Computed values

r²SCAN predicts that K5GdO4 [Pmmn] (remark: the magnetic order is undecided) has a largest atomic moment of 6.81 μB, a magnetisation of 0.37 T and a lead of parallel spins over the best other order of 0.0 meV per magnetic atom.

r2SCAN+rVV10 predicts that P on S's site in RbScS2 [R-3m] has a room-temperature width of the emission band of 0.40 eV and a defect's Huang-Rhys factor of 15.3.

r2SCAN+rVV10 gives rhombohedral LiLaTe2 [R-3m, rhombohedral] a volume of 31 Å³ per atom.

r²SCAN predicts that NaYO2 [C2/m] has a magnetic moment of 0.0 μB per atom.

r²SCAN gives orthorhombic CsTaNbSe4 [Pmm2, orthorhombic] a density of 6.12 g/cm³, an energy above competing phases of -2 meV/atom, a cohesive energy of 4.78 eV/atom and a states at Fermi level of 0.42 per eV per atom.

r2SCAN+rVV10 predicts that trigonal Zr2Tl2N [P-3m1, trigonal] has a magnetic moment of 0.0 μB per atom.

r2SCAN+rVV10 predicts that tetragonal Bi2ZnTiO6 [I4mm, tetragonal] has a density of 7.94 g/cm³, an energy above competing phases of 49 meV/atom and a cohesive energy of 4.86 eV/atom.

HSE06 gives orthorhombic K5NO4(NO3)2 [Imm2, orthorhombic] a calculated least direct gap of 3.34 eV.

r²SCAN predicts that orthorhombic PbSi2O5 [Pmn21, orthorhombic] has a density of 4.87 g/cm³, an energy above competing phases of 41 meV/atom and a cohesive energy of 5.87 eV/atom.

r2SCAN, against HSE06's band edges predicts that Zr substituting for Nb (Zr_Nb) in triclinic ordered Rb0.375K0.625NbN2 [P-1, triclinic] has a defect's donor level, below the conduction-band bottom of 2.69 eV, a defect's acceptor level, above the valence-band top of 0.40 eV, a defect's deepest level, from the nearer band edge of 0.40 eV and a defect's classical barrier to capture of 6.41 eV.

GGA-PBEsol gives tetragonal SmNiGe [I41md, tetragonal] (remark: 4f moments left out) a magnetic moment of 0.0 μB per atom.

r2SCAN+rVV10 gives the (110) face of monoclinic W2O2Se5 [C2/c, monoclinic] (remark: perhaps lowered by a distortion) a surface energy of 0.4 J/m².

HSE06 predicts that Na2TiTeO6 [R3] has a calculated band gap of 4.4 eV.

r²SCAN gives hexagonal Gd5Pt3 [P63/mcm, hexagonal] a largest atomic moment of 7.24 μB, a magnetisation of 2.23 T, a size of the spin polarisation at Fermi level of 31 % and a lead of parallel spins over the best other order of 6 meV per magnetic atom.

r²SCAN gives the (11-22) surface of BaAg2 [P6/mmm] a surface energy of 0.6 J/m².

LDA gives H in Pd containing 8 ppm of vacancies at 135 °C and +1.2 GPa (remark: positive pressure is hydrostatic tension) a migration barrier of 0.313 eV, a trap's binding energy of 0.197 eV, a log10 of the apparent Sieverts' constant in mol/(m³ Pa^½) of 5.19 and a log10 of the permeability in mol/(m s Pa^½) of -5.142.

r²SCAN predicts that hexagonal LaPt2Sn [P63/mmc, hexagonal] has a magnetic moment of 0.0 μB per atom.

RPBE gives the Ag3Au layer on the (111) face of platinum held at 400 °C and 10000 Pa a lowest exchange energy with the second layer of 0.33 eV, a barrier of O + H of 0.80 eV and a barrier of OH + H of 0.41 eV.

r2SCAN+rVV10 gives rutile-type ZrO2 [P42/mnm, tetragonal] a density of 5.33 g/cm³ and a cohesive energy of 7.62 eV/atom. As measured, ZrO2 (phase not stated) has a density of 5.68 g/cm³ (powder, 298 K) and a cohesive energy of 7.573 eV per atom (heats of formation).

HSE06 predicts that InBr [Fm-3m] has a calculated band gap of 1.8 eV. When InBr (Cmcm) is measured, the band gap is 2.13 eV (single crystal, 2 K, wavelength-modulated absorption).

HSE06 predicts that spinel CaY2S4 has a calculated band gap of 3.5 eV.

r2SCAN+rVV10 predicts that hexagonal LaPdAs [P63/mmc, hexagonal] has a volume of 22 Å³ per atom.

r²SCAN gives rhombohedral Zn2ThGe4O12 [R-3, rhombohedral] a volume of 11 Å³ per atom.

r²SCAN predicts that tetragonal Re10Ga11Si9 [P4, tetragonal] has an energy above competing phases of 18 meV/atom and a cohesive energy of 5.24 eV/atom.

GW (G₀W₀@r2SCAN) gives hexagonal BaBe3O4 [P-62c, hexagonal] a calculated band gap of 6.7 eV.

r²SCAN predicts that monoclinic U2Co6Al19 [C2/m, monoclinic] (remark: the magnetic order is undecided) has a largest atomic moment of 2.36 μB, a magnetisation of 0.16 T and a size of the spin polarisation at Fermi level of 20 %.

r2SCAN+rVV10 predicts that orthorhombic Ba4Ag3F11 [Immm, orthorhombic] has a magnetic moment of 0.0 μB per atom.

LDA predicts that cubic Zn2B3O6 [I-43m, cubic] has a formation energy of -2.4 eV per atom.

r²SCAN gives monoclinic K2Pd6Sb [C2/m, monoclinic] a shear modulus of 28 GPa and a Young's modulus of 74 GPa.

GGA-PBEsol gives orthorhombic ZrMoRu2As2 [Pmn21, orthorhombic] a density of 9.79 g/cm³ and a states at Fermi level of 0.65 per eV per atom.

GGA-PBE gives the (331) surface of LiIrAl2 [Fm-3m] a surface energy of 1.4 J/m².

r2SCAN+U gives tetragonal KTlCo2O4 [I-4, tetragonal] a largest atomic moment of 2.74 μB, a magnetisation of 0.00 T and a lead of parallel spins over the best other order of -304.9 meV per magnetic atom.